Within HSE06, HgZnTe2 in I-42d is found to have a calculated minimum direct band gap of 1.03 eV. MnSO7Se in P-3 was studied in HSE06, where its calculated minimum direct band gap equals 2.62 eV and its calculated band-gap energy (incl. SOC) equals 2.57 eV. Within HSE06, β-GaCuO2 is found to have a calculated minimum direct band gap of 1.27 eV, a calculated band-gap energy (incl. SOC) of 1.18 eV, a volumetric mass density of 5.71 g/cm³ and a signed distance to the hull of all other phases (positive above) of 130 meV per atom. In experiments on GaCuO2 (Pna21), the band gap is 1.47 eV (powder, diffuse reflectance absorption edge). In experiments on GaCuO2 (R-3m), the density is 6.034 g/cm³ (X-ray). Within r²SCANh, InAg23S8Br8 in C2 is found to have a calculated minimum direct band gap of 1.94 eV, a calculated band-gap energy (incl. SOC) of 1.58 eV, a volumetric mass density of 6.48 g/cm³ and a signed distance to the hull of all other phases (positive above) of 51 meV per atom. Within HSE06, NbFeYCaO6 in P21 is found to have a calculated minimum direct band gap of 2.64 eV and a calculated band-gap energy (incl. SOC) of 2.48 eV. BaIn2Te2Se2 in Pnma was studied in HSE06, where its calculated minimum direct band gap equals 0.49 eV and its calculated band-gap energy (incl. SOC) equals 0.29 eV. Within r2SCAN, MoO3 in P4/nmm is found to have a calculated minimum direct band gap of 0.12 eV. When MoO3 (orthorhombic alpha-MoO3, Pnma) is measured, the smallest direct gap is 3.2 eV (nanostructure, diffuse reflectance spectroscopy). Within HSE06, SnO(SO4) in Pnna is found to have a calculated minimum direct band gap of 4.75 eV, a calculated band-gap energy (incl. SOC) of 4.75 eV and a signed distance to the hull of all other phases (positive above) of 23 meV per atom. Within r²SCAN+rVV10, RbPb4As3O12 in P63 is found to have a calculated minimum direct band gap of 3.97 eV. Within HSE06, fluorite-type MgF2 in Fm-3m is found to have a calculated minimum direct band gap of 9.41 eV. Measurements on MgF2 (P42/mnm) find a band gap of 12.4 eV (reflectance). Ga5Be2P5Se2 in R3m was studied in HSE06, where its calculated minimum direct band gap equals 2.54 eV, its volumetric mass density equals 4.11 g/cm³ and its signed distance to the hull of all other phases (positive above) equals 38 meV per atom. Within HSE06, orthorhombic ErP5O14 (remark: 4f levels left out) is found to have a calculated minimum direct band gap of 7.66 eV.